DFT results

DFT-HSE06 predicts that BaNiSnGe<sub>2</sub> (No. 107) has a theoretical bandgap energy of 0.0 eV.
Experiment gives BS (rhombohedral layered r-BS, R-3m) a band gap of 3.1 eV (powder, 300 K, UV-visible absorption spectroscopy). DD-r2SCANH gives BS (No. 160) a theoretical bandgap energy of 3.3 eV.
DFT-PBEsol predicts that MnFeNiGa (No. 216) has a Debye temperature from elastic constants of 469.1 K.
DFT-HSE06 gives Sr3CaBr8 (I4/mmm) (+1.5% uniaxial strain along [001]) an a-axis length of 7.331 Å, a unit-cell edge length c of 14.91 Å, a volumetric mass density of 3.903 g/cm³, a mean nearest-neighbour (NN) spacing of 3.160 Å, a shortest Br–neighbor distance in the first coordination shell of 3.144 Å and a maximum first-shell bond length around bromine of 3.787 Å.
DFT-PBEsol gives AgZnVS2O2 (C2) (remark: doubtful) an isotropic shear modulus μ (Hill approximation) of 8.31 GPa, an aggregate Young's modulus Y (VRH) of 21.24 GPa, a polycrystalline Poisson's ratio ν (Hill average) of 0.278, a v<sub>L</sub> (polycrystal) of 2.573 km/s, a polycrystalline transverse sound velocity of 1.426 km/s and a Debye temperature from elastic constants of 178.5 K.
BLYP+D3 predicts that Rb<sub>2</sub>Cs<sub>2</sub>OBr<sub>2</sub> (No. 139) has a lowest Γ-point phonon frequency excluding acoustic modes (imaginary reported as negative) of 31.93 cm-1.
DFT-PBEsol predicts that In<sub>2</sub>AlP<sub>2</sub>As (No. 119) ((001)-plane biaxial strain: +0.8%) (remark: without LO-TO splitting) has an ω<sub>max</sub>(Γ) of 389 cm-1.
OFR2 predicts that TiRuAu<sub>2</sub> (No. 123) has an electronic density of states near the Fermi level (within about 0.2 eV) of 0.396 states/eV per atom and a ⟨v<sub>F</sub>⟩ of 2.400 10⁵ m/s.
DFT-r2SCAN gives Ge5Si (P3m1) an atomic volume of 22 Å³ per atom.
DFT-r2SCAN predicts that BaCdTe2 (I-4m2) has a lowest Γ-point phonon frequency excluding acoustic modes (imaginary reported as negative) of 50.89 cm-1.
HISS predicts that ordered PbSe<sub>0.5</sub>Te<sub>0.5</sub> (No. 129) has an atomic volume of 32 Å³ per atom.
DFT-HSE06 gives LaSn<sub>2</sub> (No. 164) an electronic density of states near the Fermi level (within about 0.2 eV) of 0.552 states/eV per atom and a ⟨v<sub>F</sub>⟩ of 6.451 10⁵ m/s.
r2SCAN+D3(BJ) predicts that Mg<sub>3</sub>Te<sub>2</sub>Se (No. 71) has a hole eff. mass (directional harmonic avg.) of 0.504 m0.
Experimentally, WO3 (P4/nmm) has a volume of 13.83 Å³/atom (diffraction). DFT-r2SCAN predicts that α-WO<sub>3</sub> (No. 129) has an atomic volume of 14 Å³ per atom.
DFT (LDA) gives rock-salt CdO an electronic density of states near the Fermi level (within about 0.4 eV) of 0.288 states/eV per atom.
PET-OMat-S (machine-learned potential) predicts that Ca<sub>2</sub>InGaN<sub>2</sub> (No. 99) has a lowest Γ-point phonon frequency excluding acoustic modes (imaginary reported as negative) of 105.0 cm-1.
DFT (LDA) predicts that Mg<sub>3</sub>P<sub>2</sub> (No. 164) has a lowest Γ-point phonon frequency excluding acoustic modes (imaginary reported as negative) of 169.3 cm-1.
HSE03 gives In<sub>2</sub>AlGaS<sub>4</sub> (No. 121) a theoretical bandgap energy of 0.0 eV.
PET-OMAD-S (machine-learned potential) gives WMoIrPt (Pmmm) (remark: without LO-TO splitting) an ω<sub>max</sub>(Γ) of 190 cm-1.
DFT-r2SCAN gives ordered SiSe<sub>1.5</sub>S<sub>0.5</sub> (No. 5) a conduction-band effective mass of 0.50 m0.
PBEsol+D3(BJ) predicts that CO<sub>2</sub> (No. 136) (under 6 GPa) has a theoretical bandgap energy of 6.1 eV.
WC predicts that A15 Mo<sub>3</sub>Sn has an atomic volume of 16 Å³ per atom.
MS-B86bl gives chalcopyrite CuGaS<sub>2</sub> (No. 122) an E<sub>f</sub> of -0.5 eV/atom.
DFT-r2SCAN predicts that In<sub>2</sub>AlBAs<sub>4</sub> (No. 38) (under 2 GPa) has an a-axis length of 3.949 Å, a b lattice parameter of 7.910 Å, a unit-cell edge length c of 11.47 Å, a volumetric mass density of 5.255 g/cm³, a mean nearest-neighbour (NN) spacing of 2.313 Å and a shortest B–neighbor distance in the first coordination shell of 2.133 Å.